Calculated properties

hcp Y (P63/mmc), (11-20) surface, 7.2 Å film by rev-vdW-DF2 (remark: doubtful: it includes the strain energy of another functional's geometry) → surface energy 1.1 J/m^2
CuAlTi2O6 (R3, No. 146), neutral vacant aluminum site, supercell size: 40 atoms, reference: pure elements by r2SCAN meta-GGA (remark: doubtful: it includes the strain energy of another functional's geometry) → energy of formation 6.4 eV
InGaSe2 (P-3m1) by r²SCAN+D3(BJ)+SOC → conduction-band effective mass 0.12 mₑ
SnGeO4 (P-421m), Bi substituting for Sn, 1 in 4 by DFT (PBEsol) → a-axis lattice constant 4.639 Å, c-axis length 6.205 Å, average distance from the impurity site to the 6 nearest atoms 2.160 Å, ΔV_atom/V_atom 3.414 %
silicon phosphide, free-standing 2D crystal by SCAN → valence band maximum below the vacuum level 6.0 eV
WMoN (P2/m, No. 10) by MACE-MPA-0 (machine-learned potential) → formation enthalpy -0.2 eV atom⁻¹
IrPdGe (P4/nmm, No. 129) by r2SCAN meta-GGA → average DOS within approximately ±0.2 eV of the Fermi level 0.655 states/eV per atom
SnSi2Ge3 (Cm, No. 8), neutral vacant tin site, supercell of 30 atoms by DFT (PBEsol) → theoretical HOMO-LUMO energy gap ΔE_HL 0.000 eV
silicon (110) surface (C2/m, No. 12), 10.2 Å thick hydrogen-passivated film by r2SCAN meta-GGA → EA 3.4 eV
HgAlInS2Se2 (C2, No. 5), gallium replacing mercury, 1/5 substitution by DFT (PBE) → a-axis lattice constant 7.995 Å, lattice parameter b 11.44 Å, c-axis length 5.682 Å, average distance from the impurity site to the 4 nearest atoms 2.435 Å, ΔV_atom/V_atom -0.105 %
ordered Zn0.25Cd0.75O (Pm-3m, No. 221) by optB88-vdW → G_Hill 60.22 GPa, VRH Young's modulus 159.9 GPa, Poisson's ratio (Hill) 0.328, longitudinal acoustic velocity (polycrystalline average) 5.528 km s⁻¹, S-wave velocity of the polycrystalline material 2.796 km s⁻¹, θ_D^el 401.3 K
GST124 (R3m, No. 160), free-standing 2D crystal, 2 layers thick by rev-vdW-DF2 (remark: doubtful) → work function 4.4 eV
LiBi (P4/mmm), Ag substituting for Bi, 1 in 16 by DFT (PBEsol) (remark: doubtful) → ΔE_sub 0.6 eV
IrCuAl2 (110) surface (P4/mmm, No. 123), t_film = 6.3 Å by DFT (PBEsol) → work function 4.8 eV
Hf2ZrN2 (P2/m, No. 10) by DFT (PBEsol) → a-axis lattice constant 5.556 Å, lattice parameter b 3.208 Å, c-axis length 7.973 Å, ρ_calc 11.44 g cm⁻³, average nearest-neighbour interatomic distance 2.256 Å, lattice parameter β (conventional cell) 103.4 deg
beta-gallium(III) nitride (110) surface, t_film = 4.8 Å by DFT (PBE) (remark: doubtful: it includes the strain energy of another functional's geometry) → surface energy 1.8 J/m^2
Pt3ZnS5O (Amm2, No. 38) by WC → average DOS within approximately ±0.4 eV of the Fermi level 0.251 states/eV per atom
MoSiC2 (P63mc, No. 186), antimony replacing silicon, 1/8 substitution by DFT (PBE) → average DOS within approximately ±0.4 eV of the Fermi level 0.475 states/eV per atom
YScInN3 (I4mm, No. 107) by PET-MAD-S 1.6 (machine-learned potential) → second-order elastic constant C44 121.6 GPa, Poisson's ratio (Hill) 0.238, longitudinal acoustic velocity (polycrystalline average) 7.235 km s⁻¹, S-wave velocity of the polycrystalline material 4.241 km s⁻¹, θ_D^el 595.9 K
AuAg3, (111) slab, ~10 Å thick, outermost Ag replaced by In by DFT-LDA → work function 4.3 eV
rhombohedral chromium trichloride (R-3, No. 148) by rVV10 → largest single-site spin moment (m_max) 2.637 Bohr magnetons; vs expt.: ordered moment = 2.86 μB (for Cr, at 5.5 K, by neutron diffraction, on a single crystal)
ReSTe (F-43m, No. 216) by DFT (PBE) → a-axis lattice constant 10.18 Å, ρ_calc 8.708 g cm⁻³, average nearest-neighbour interatomic distance 2.506 Å, shortest interatomic distance 2.343 Å; vs expt.: a = 10.044 Å (296 K, diffraction)
Bi2Sb2Se3Te3 (Pm, No. 6), free-standing 2D crystal, 2 layers thick by r²SCAN+rVV10 (remark: doubtful) → EA 4.7 eV
O3-NaTiO2 (R-3m, No. 166), zirconium replacing titanium, 1/7 substitution by DFT (PBE) (remark: doubtful) → spin polarisation near the Fermi level -1.08 %, net magnetic moment of the simulation cell (spin only) 4.942 Bohr magnetons, largest single-site spin moment (m_max) 0.668 Bohr magnetons